When trigonal intermetallic Mg2Sc3Pd4 (P-3m1, #164) is calculated with SevenNet-l3i5 (machine-learned potential), the V/N is 18.1 A^3/atom.

We ran OFR2 on monoclinic gallium niobate (P2/c, #13) and found that its V/N is 10.6 A^3/atom. In the lab, GaNbO4 (C2) shows a volume of 12.59 Å³/atom (diffraction).

When Cs2Rb4Au6SbAs3 (Pm) is calculated with PET-MAD-S 1.6 (machine-learned potential), the V/N is 32.1 A^3/atom.

We ran hybrid DFT (HSE06) on orthorhombic strontium palladium phosphide (SrPdP) (Amm2, #38) and found that its V/N is 22.0 A^3/atom.

When GaSnBi (Cm) is calculated with SevenNet-l3i5 (machine-learned potential) (remark: doubtful: it relaxed to a cell whose proportions differ from the given one's by over 8%), the V/N is 26.8 A^3/atom.

We ran SevenNet-l3i5 (machine-learned potential) on trigonal magnesium tin oxide (Mg6Sn2O) (P-3m1, #164) and found that its V/N is 19.0 A^3/atom.

We ran DFT (PBEsol) on orthorhombic cesium yttrium bromide (CsY2Br7) (Cmmm, #65) and found that its V/N is 35.0 A^3/atom.

When triclinic In5As2P2Sb (P1, #1) is calculated with GFN1-xTB (tight binding), the V/N is 28.4 A^3/atom.